DFT results

KRb3Ni2O4 (space group Amm2), +2.4% biaxial strain in the (001) plane, other dimensions held / HSE (remark: doubtful: it includes the strain energy of another functional's geometry) / elastic strain energy 7.337 meV/atom
PdHgO2 (space group P21/c, monoclinic) / GGA-PBEsol / mean Pd-site bond distance (CN = 4) 2.000 Å
Sn2Ge3Pb7 (space group P3m1, trigonal) / r²SCAN / mass per unit volume 7.424 g/cm³ / mean nearest-neighbor separation 2.797 Å / unit cell dimension a 4.588 Å / lattice parameter c 23.39 Å / mean Pb-site bond distance (CN = 4) 2.907 Å
rock-salt PbS, +1% (001) biaxial strain / LDA / softest optical mode frequency at q = 0 (negative if unstable) 26.40 1/cm
ordered InP0.5As0.5 (space group P3m1, trigonal) / GFN1-xTB (tight binding) (remark: without LO-TO splitting) / highest phonon wavenumber at q = 0 (without LO–TO splitting) 328 1/cm
SnSSe (space group P3m1, trigonal), P3m1 ordering, 40% unlike pairs / r2SCAN+D3(BJ) / average volume per atom 24.6 Å3/atom
HfGeO4 (space group Cmmm, orthorhombic) / RPBE / calculated lowest direct bandgap 1.639 eV
orthorhombic tridymite (SiO2) (space group C2221, orthorhombic) / GGA-PBE / calculated lowest direct bandgap 6.193 eV; vs measured: SiO2 (P42/mnm): optical gap 8.75 eV (single crystal, 290 K, optical absorption threshold)
rhombohedral Bi2Se3 (space group R-3m, rhombohedral), +2% (0001) biaxial strain / PBE+D3(BJ) / softest optical mode frequency at q = 0 (negative if unstable) 42.69 1/cm
YNi2CAs (space group Cmcm, orthorhombic) / GGA-PBE / unit cell dimension a 3.678 Å / unit-cell edge length b 11.13 Å / lattice parameter c 6.850 Å
HfNbTi2O8 (space group Cmm2) / r²SCAN (remark: doubtful) / DOS within ~0.4 eV of EF 0.293 states/eV per atom / spin polarization near the Fermi level 71.54 %
Hg2Zn4Se3Te3 (space group P3m1, trigonal), shear strain of +4.5% between the [11-20] and [0001] directions / SevenNet-l3i5 (machine-learned potential) / softest optical mode frequency at q = 0 (negative if unstable) 17.56 1/cm
TaNb2VO10 (space group Amm2) / GGA-PBE / average volume per atom 16.7 Å3/atom
MgTiGeO5 (space group Amm2, orthorhombic) / SevenNet-l3i5 (machine-learned potential) / bulk modulus B 159 GPa
SnGePbSiO8 (space group Imm2, orthorhombic) / GGA-PBE / calculated bandgap 0.44 eV
CoPtSi4 (space group P4/mmm, tetragonal) / GGA-PBEsol / DOS within ~0.2 eV of EF 0.208 states/eV per atom
ordered Zr0.6Ti0.4N (space group C2/m, monoclinic), shear strain of +2.25% between the [001] and [010] directions / revPBE / DOS within ~0.2 eV of EF 0.392 states/eV per atom
CrCl3, sheet / HSEsol / magnetic moment 0.75 Bohr magnetons per atom
Na6SiTe (space group P-6m2, hexagonal) / optB88-vdW (remark: doubtful: the cell isn't fully relaxed) / heat of formation -0.31 eV per atom
SiSn (space group Fm-3m) / GGA-PBE (remark: doubtful) / ΔE (vs. Amm2 phase) 3.14 meV/atom
Ba2InAsO6 (space group P4/mmm) / GGA-PBEsol / heat of formation -2.04 eV per atom
monoclinic Ag2CO3, uniaxial ε_[010] = -2.4%, ε⊥ = 0 / GW (G0W0 from PBE) / calculated bandgap 1.77 eV; vs measured: unstrained Ag2CO3 (monoclinic, P21/m): band gap 2.5 eV
Si5Ge3 (space group P-43m), at 0.5 GPa / r²SCAN (remark: without LO-TO splitting) / highest phonon wavenumber at q = 0 (without LO–TO splitting) 477 1/cm
Ag2CuSn (space group P21/m, monoclinic), +2.4% (001) biaxial strain / GGA-PBE / mean in-plane stress σ∥ (positive = tensile) 1.465 GPa